We ran r2SCAN on K2TlVSe4 (I-42m) and found that its calculated minimum direct band gap is 1.484 eV.
When a (001) film of CsAuTe (about 14 Å thick, with Na for the outermost Cs) is calculated with HSE06, the calculated minimum direct band gap is 1.549 eV.
When the (11-20) surface of K2AgAuTe2 (P-6m2) (9.4 Å film) is calculated with HSE06, the calculated minimum direct band gap is 2.601 eV.
When the (010) surface of Cd<sub>2</sub>MgSTe<sub>2</sub> (Imm2, No. 44) (6.6 Å film) is calculated with HSE06, the calculated minimum direct band gap is 2.548 eV.
When the (010) surface of Ba<sub>2</sub>GeO<sub>2</sub>Te<sub>2</sub> (P2<sub>1</sub>/m, No. 11) (6.4 Å film) is calculated with HSE06, the calculated minimum direct band gap is 2.986 eV.
We ran PBEsol+D3(BJ) on Ga<sub>5</sub>P<sub>2</sub>As<sub>2</sub>Sb (C2, No. 5) and found that its calculated minimum direct band gap is 0.931 eV.
When potassium biselenite (P-1, No. 2) is calculated with HSE06, the calculated minimum direct band gap is 6.010 eV.
When the (11-20) surface of Li<sub>6</sub>NCl<sub>3</sub> (P-3m1, No. 164) (5.4 Å film) is calculated with LDA, the calculated minimum direct band gap is 1.695 eV.
When Sr2MgZnBi4 (I-4m2) is calculated with HSE06 (remark: doubtful: the gap is so narrow that the bands may be crossed or inverted), the calculated minimum direct band gap is 0.554 eV.
We ran HSEsol on tricalcium dinitride (P-3m1, No. 164) and found that its calculated minimum direct band gap is 2.847 eV. Experimentally, Ca3N2 (α, anti-bixbyite, Ia-3) has a band gap of 1.55 eV.
We ran WC on PbCaBa (P4/nmm, No. 129) and found that its calculated minimum direct band gap is 0.177 eV.
When a 2D sheet of InScS<sub>3</sub> (P2<sub>1</sub>/m, No. 11) (1 layer) is calculated with LDA, the calculated minimum direct band gap is 1.867 eV.
When the (11-20) surface of InSnI3 (R-3) (8.0 Å film) is calculated with r2SCAN, the calculated minimum direct band gap is 2.174 eV.
When a 2D sheet of 4H-plumbous iodide (P6<sub>3</sub>mc, No. 186) (2 layers) is calculated with HSE06@PBE, the calculated minimum direct band gap is 3.150 eV. When PbI2 (P63mc) is measured, the optical gap is 2.58 eV (nanostructure, 3 layers, 3 nm, 4 K, exciton photoluminescence peak wavelength).
We ran sX-LDA on the (11-20) surface of SnCdPbS<sub>3</sub> (P3m1, No. 156) (4.0 Å film) and found that its calculated minimum direct band gap is 2.353 eV.
When the (100) surface of CdHg2STe2 (Imm2) (4.5 Å film) is calculated with HISS+SOC, the calculated minimum direct band gap is 1.882 eV.
We ran HSE12s on the (100) surface of AuRbS<sub>2</sub> (P4/mbm, No. 127) (15.3 Å film) and found that its calculated minimum direct band gap is 2.332 eV.
We ran PBEsol on the (100) surface of Al<sub>2</sub>BAs<sub>3</sub> (I-4m2, No. 119) (7.5 Å film) (remark: doubtful: the gap is so narrow that the bands may be crossed or inverted) and found that its calculated minimum direct band gap is 0.754 eV.
We ran r²SCAN+D3(BJ) on a 2D sheet of Y<sub>2</sub>CI<sub>2</sub> (P-3m1, No. 164) (1 layer) and found that its calculated minimum direct band gap is 1.196 eV.
When the (11-20) surface of MgRbSbBr<sub>6</sub> (P312, No. 149) (7.1 Å film) is calculated with HSEsol, the calculated minimum direct band gap is 4.176 eV.
We ran PBEsol on the (100) surface of Sr2Ca2SbBiO (I4mm) (4.8 Å film) and found that its calculated minimum direct band gap is 0.594 eV.
When the (100) surface of In<sub>2</sub>BaTe<sub>4</sub> (I422, No. 97) (16.9 Å film) is calculated with r²SCAN+D3(BJ)-ATM, the calculated minimum direct band gap is 1.500 eV.
When a (010) film of PbO2 (about 15 Å thick) is calculated with HSE06, the calculated minimum direct band gap is 1.116 eV.
We ran HSEsol on the (110) surface of perite (BiPbO<sub>2</sub>Cl) (15.3 Å film) and found that its calculated minimum direct band gap is 3.213 eV. Measurements on BiPbO2Cl (Cmcm) find an optical gap of 2.45 eV (at an unstated temperature, by diffuse reflectance, on a powder).